First-principles data

Calculations on the (100) facet of WSn6La17O36 [P1] with r²SCAN (remark: perhaps lowered by a distortion) yield a surface energy of 0.60 J/m2.

With r2SCAN+rVV10, we obtain for the (10-2) facet of Sn3HgSbP [P21/m] a work function of 4.34 eV.

Calculations on Zn2Ge2As3P [C2] with G0W0 from r2SCAN (with r2SCAN's spin-orbit coupling added) yield a calculated least direct gap by G0W0 with spin-orbit coupling of 1.31 eV and a calculated excess of the least direct gap over the band gap by G0W0 with spin-orbit coupling of 0.00 eV.

With HSE06, we obtain for ordered TlSe0.5S0.5 [Fmmm] a calculated band gap of 0.69 eV.

Calculations on a neutral O vacancy in SrCa2O3 [P-3m1] (O-rich) with r²SCAN yield a formation energy of 7.16 eV.

Calculations on Sc2InS4 [C2/m] with r2SCANh yield a formation energy of -1.75 eV/atom.

With r²SCAN, we obtain for the (21-31) facet of Ni4FeGd [P-6m2] a surface energy of 2.01 J/m2.

With r²SCAN, we obtain for PdRh2Se4 [C2/m] a net magnetic moment of 0.00 μB/atom.

Calculations on ε-Sn2Au with r²SCAN yield a density of 9.75 g/cm³, an energy above competing phases of 8 meV/atom, a cohesive energy of 3.40 eV/atom and a states at Fermi level of 0.32 per eV per atom. In experiments on it, the density is 10.07 g/cm³ (ε, orthorhombic).

With HSE06, as a correction to r2SCAN+rVV10, we obtain for the (010) facet of ZnK2Te2 [Ibam] an ionisation energy by HSE06 of 4.32 eV and an electron affinity by HSE06 at the most stable face of 1.45 eV.

With r2SCAN+U, we obtain for the (001) facet of Ni2GaO5B [Pbam] a surface energy of 1.23 J/m2.

With r2SCAN+U, we obtain for SnCr2TeO8 [Cmmm] a density of 6.09 g/cm³ and an energy above competing phases of 44 meV/atom.

Calculations on the (031) surface of PbZrO3 [Amm2] with r²SCAN yield a surface energy of 1.09 J/m2.

With r²SCAN, we obtain for Ba2PtIn3 [Cm] a bulk modulus of 38 GPa.

Calculations on Lu2EuO4 [Pnma] with r²SCAN (remark: the magnetic order is undecided) yield a largest atomic moment of 6.72 μB, a magnetisation of 0.00 T and a lead of parallel spins over the best other order of 0.0 meV per magnetic atom. In experiments on it, the saturation moment per atom is 1 μB (powder, in a saturating field, 1.8 K, SQUID magnetization to 5 T).

Calculations on β-SnSe [Cmcm] with r2SCAN+rVV10 yield a density of 6.21 g/cm³, an energy above competing phases of 20 meV/atom and a cohesive energy of 3.54 eV/atom. Experimentally, SnSe (Pnma) has a cohesive energy of 3.21 eV per atom (heats of formation). Experimentally, SnSe (orthorhombic distorted rock salt, Pnma) has a density of 6.18 g/cm³ (300 K).

With G0W0 with spin-orbit coupling, we obtain for wurtzite gallium arsenide a calculated band gap of 1.35 eV. Experiment gives GaAs (F-43m) a band gap of 1.35 eV (direct).

With r²SCAN, we obtain for TaMn2 [P63/mmc] a largest atomic moment of 2.76 μB, a magnetisation of 0.00 T, a size of the spin polarisation at Fermi level of 0.00 % and a lead of parallel spins over the best other order of -90 meV per magnetic atom.

Calculations on zincblende magnesium telluride with r²SCAN yield a volume of 33.8 Å³/atom. When MgTe (P63mc) is measured, the volume is 32.42 Å³/atom (diffraction).

Calculations on NiFeO5P [Pnma] with r2SCAN+U+rVV10 yield a volume of 10.7 Å³/atom. Experiment gives NiFeO5P (Pnma) a volume of 10.75 Å³/atom (diffraction).

Calculations on NiRb2O2 [I4/mmm] with r2SCANh yield a net magnetic moment of 0.00 μB/atom.

Calculations on CeCsS2 [R-3m] with r²SCAN (remark: the magnetic order is undecided) yield a largest atomic moment of 1.00 μB, a magnetisation of 0.09 T and a lead of parallel spins over the best other order of 0.0 meV per magnetic atom.

Calculations on Li_i in InCu2BSe4 [I-4] with a hydrogen-like model (on r2SCAN's band mass) (remark: a hydrogen-like estimate) yield a defect's donor level by HSE06, below the conduction-band bottom of 0.01 eV and a defect's deepest level by HSE06, from the nearer band edge of 0.01 eV.

With r²SCAN, we obtain for V2CrO5 [C2/c] a net magnetic moment of 0.75 μB/atom.

With the study of adsorption in BEEF-vdW (on RPBE's structures), we obtain for the (110) facet of NbZr2Si2 [P4/mbm] (slab: large) a spread of the adsorption energy of H over BEEF-vdW's ensemble of 0.07 eV.

With r²SCAN, we obtain for Hg2MgSe3 [Imm2] a density of 6.46 g/cm³, an energy above competing phases of 17 meV/atom and a cohesive energy of 2.35 eV/atom.

With RPBE, we obtain for the (110) facet of SnGa2Te [I-42d] (remark: relaxed again to a volume 11% larger than its try's) an adsorption energy of C by RPBE of 3.83 eV.

With r2SCAN+rVV10, we obtain for cesium tetraperoxotungstate (Cs2W(O2)4) [P21/c] a density-of-states mass of the electrons of 12.14 mₑ, a density-of-states mass of the holes of 17.67 mₑ, an electrons' least distance to the next band, among the states near their edge of 0.00 eV, an electron mass in the lightest direction of 11.38 mₑ, a distance from the electrons' edge to the other spin's of 0.00 eV and an electrons' distance to the next band at their edge of 0.01 eV.

Calculations on Ga6ZnLi3 [R-3m] with r2SCAN+rVV10 yield a formation energy of -0.25 eV/atom.

With r²SCAN, we obtain for the (010) facet of trinickel boride (Ni3B) [Pnma] (NM calculation) a surface energy of 2.66 J/m2.

Calculations on rock-salt manganese(II) oxide with r²SCAN yield a calculated least direct gap of 2.33 eV.

With r²SCAN, we obtain for Cu7Rh [Fm-3m] a bulk modulus of 176 GPa.